Calculated properties

Compound  Symmetry  Case  Functional  Remark  Result  observed
AgInGeS₄  I4̄  Sn replacing In (Sn(In)), sublattice concentration 1/5  PBEsol  -  maximum local spin moment 0.154 μ_B  -
hexagonal Ba$_4$OBr$_6$  P6$_3$mc, #186  Y dopant on a Ba site (Y$_{\mathrm{Ba}}$) (10-fold site), 1 out of 16  r²SCAN  doubtful: two programs disagree under PBEsol  maximum local spin moment 0.135 μ_B  -
Mg4NiO5  C2/m  -  PBEsol+SOC  -  maximum local spin moment 1.520 μ_B; maximum absolute m$_{orb}$ over all atomic sites 0.132 μ_B  -
Ta4Mo  -  (001) film, about 8 Å thick ({100} on the underlying cubic axes), with Zr for the outermost Ta  r²SCAN  doubtful: a missing or small moment may come from starting with too little spin, or none  maximum local spin moment 0.000 μ_B  -
EuFe4Sb12  Im-3  Mn substituting for Fe, 1 in 8  r²SCAN  not the ground state; doubtful  maximum local spin moment 6.978 μ_B  -
N₁₆PbY₁₅  Im3̄m, No. 229  -  PBEsol  doubtful  maximum local spin moment 0.038 μ_B  -
trigonal InSnCrF$_6$  P3, #143  -  LDA+U  -  maximum local spin moment 2.824 μ_B  -
tetragonal WCr$_2$PtN  P4/mmm, #123  -  HSE06  -  maximum local spin moment 2.338 μ_B  -
orthorhombic Ca$_3$Mn$_2$O$_7$  Cmc2$_1$, #36  -  PBEsol  not the ground state  maximum local spin moment 2.456 μ_B  -
orthorhombic Mg$_3$MnN$_3$  Cmcm, #63  -  r2SCAN+rVV10  -  maximum local spin moment 1.712 μ_B  -
orthorhombic VNbO$_4$  Pmma, #51  -  OFR2  -  maximum local spin moment 1.621 μ_B  -
tetragonal YbMnSb$_2$  P4/nmm, #129  -  MS1  4f levels left out; 4f moments left out  maximum local spin moment 3.571 μ_B  YbMnSb2 (orthorhombic Pnma): ordered moment = 3.17 μB (single crystal, for Mn, single-crystal neutron diffraction)
Cs3HSe2O8  C2/m  P substituting for O (site 2 of 3), 12.5% P  r²SCAN  doubtful: two programs disagree under PBEsol  maximum local spin moment 0.135 μ_B  -
BaCoTaO5  C2/c  (010) surface, 9.5 Å film  PBEsol  -  maximum local spin moment 2.896 μ_B  -
trigonal NaMgCuF$_6$  P312, #149  -  r²SCAN  -  maximum local spin moment 1.228 μ_B  -
tetragonal Cu$_2$ZrF$_8$  I422, #97  (101) face, film 4.7 angstroms in thickness  HISS  -  maximum local spin moment 0.854 μ_B  -
hexagonal CmCl$_3$  P6$_3$/m, #176  (0001) face, film 4.1 angstroms in thickness  r²SCAN  -  maximum local spin moment 6.707 μ_B  -
CsTiTe2  C2/c  -  LDA  -  maximum local spin moment 0.724 μ_B  -
K2NaCrF6  Fm-3m  -  PBEsol  -  maximum local spin moment 2.487 μ_B  -
FeBi2F8  C2/m  -  r2SCAN+rVV10  -  maximum local spin moment 3.522 μ_B  -
rhombohedral Hf$_3$Cr$_2$C$_2$N$_3$  R3m, #160  P dopant on a N site (P$_{\mathrm{N}}$) (site 1 of 3), 1 out of 12  HISS  -  maximum local spin moment 2.708 μ_B  -
elpasolite Rb$_2$NaCrF$_6$  -  -  LDA  -  maximum local spin moment 2.955 μ_B  -
orthorhombic K$_2$VCl$_3$F  Immm, #71  -  LDA+U  not the ground state  maximum local spin moment 2.742 μ_B  -
PtFeO$_2$  -  (11$\bar{2}$0)-oriented slab, around 8 Å in thickness, indices relative to the ordered structure's axes, outermost Fe exchanged for Ni  HSE06  -  maximum local spin moment 2.211 μ_B  -